Simulation summary

| Formula | Space group | System | Theory | Remark | ΔHf [eV/atom] | experiment |
|---|---|---|---|---|---|---|
| orthorhombic WMoC | P2₁2₁2 | - | PET-OMat-S (machine-learned potential) | - | -0.12 | - |
| orthorhombic FeCu₅PtNi | Amm2 | - | r2SCAN | - | -0.01 | - |
| cubic strontium nickel tungstate | Fm-3m | - | PBEsol | - | -2.40 | - |
| cubic NbMn₂Al | Fm-3m | - | PBE | - | -0.28 | - |
| monoclinic SnPtS₂Se₂ | C2/m | two-dimensional (2D) nanosheet, 1-layer-thick film | PET-OMat-S+D3(BJ) (machine-learned potential) | - | -0.33 | - |
| rhombohedral Ba₂HF₃ | R3m | - | PBE+D3(BJ) | doubtful: it includes the strain energy of another functional's geometry | -3.25 | - |
| cubic RuGe₂ | Fm-3m | - | PBEsol | - | -0.04 | - |
| Lu2Pd2Pb | P4/mbm | - | r2SCAN | - | -0.87 | - |
| PbGeSi6C6Sn2 | Pm | - | r2SCAN | - | 0.36 | - |
| monoclinic Nb₂Mo₂Se₅S | Pm | - | LAK | doubtful: it includes the strain energy of another functional's geometry | -0.74 | - |
| D023 zirconium trialuminide | - | - | PBE | doubtful: it includes the strain energy of another functional's geometry | -0.49 | formation enthalpy -206.4 kJ/mol (D023 tetragonal (tI16), 298 K, solution calorimetry in liquid Al) |
| monoclinic Ga₄Se₂STe₃ | Cm | - | PBE+D3(BJ) | - | -0.29 | - |